* tetragonal tin monophosphide: PBE average volume per atom 22.6 Å3/atom
* monoclinic InAlN$_2$ (Cm), -0.8% (001) biaxial strain: PBEsol (remark: without LO-TO splitting) highest optical phonon frequency at Γ 759 cm-1
* hexagonal GeSiC$_2$ (P$\bar{6}$m2), under biaxial strain of +1.5% in the (0001) plane, other dimensions fixed: PBE0@PBE calculated band gap 2.60 eV
* orthorhombic W$_2$MoC$_2$Si (Amm2): PBE cell length a 2.841 angstrom, b 2.944 angstrom, lattice constant c 17.62 angstrom, D$_{calc}$ 11.63 g/cm^3, average distance from each atom to its closest neighbor 2.256 angstrom, shortest center-to-vertex distance in the W coordination polyhedron 2.189 angstrom
* Heusler TiAlRu$_2$: PET-MAD-S 1.6 (machine-learned potential) modulus of rigidity (Hill average) 97.51 GPa, isotropic Young's modulus in the Voigt–Reuss–Hill (VRH) scheme 250.0 GPa, stiffness matrix element C11 329.1 GPa, stiffness matrix element C12 122.0 GPa, stiffness matrix element C44 93.65 GPa, Poisson's ratio from the Hill-averaged bulk and shear moduli 0.282
* trigonal SbPbBiO$_6$ (P312): MACE-MPA-0 (machine-learned potential) (remark: without LO-TO splitting) highest optical phonon frequency at Γ 588 cm-1
* L10 PtZn (P4/mmm), at 9 GPa: CHGNet 0.3.0 (machine-learned potential) (remark: doubtful: it relaxed to a cell whose proportions differ from the given one's by over 8%) average volume per atom 14.1 Å3/atom; vs experimental value: PtZn (P4/mmm) at ambient pressure: volume 14.40 Å³/atom (diffraction)
* FeNiB2 (Amm2): PBE cell length a 2.995 angstrom, b 2.913 angstrom, lattice constant c 7.348 angstrom, D$_{calc}$ 7.053 g/cm^3, average distance from each atom to its closest neighbor 1.963 angstrom, shortest center-to-vertex distance in the Fe coordination polyhedron 2.117 angstrom
* Ge (germanium): PBE modulus of rigidity (Hill average) 44.59 GPa, isotropic Young's modulus in the Voigt–Reuss–Hill (VRH) scheme 107.1 GPa, stiffness matrix element C11 104.3 GPa, stiffness matrix element C12 37.24 GPa, stiffness matrix element C44 53.98 GPa, Poisson's ratio from the Hill-averaged bulk and shear moduli 0.201; vs experimental value: shear modulus 52 GPa (300 K), Young's modulus 131.6 GPa (isotropic aggregate from single-crystal data), C11 128.35 GPa (single crystal, 298 K), C12 47.9 GPa (diamond, single crystal), C44 68.3 GPa (single crystal, 300 K), Poisson's ratio 0.278 (cubic)
* orthorhombic In$_4$Te$_3$S (Cmmm): r2SCAN calculated band gap 0.31 eV
* 1T-HfSe2 (P-3m1): GW (G₀W₀@PBE) calculated band gap 1.06 eV; vs experimental value: band gap 1.1 eV
* tetragonal Ba$_2$ScTaO$_6$ (P4/mmm): GW (G₀W₀@PBE) calculated lowest direct band-gap energy E$_{dir}$ 2.575 eV; vs experimental value: Ba2ScTaO6 (Fm-3m): band gap 4.66 eV (powder, diffuse reflectance)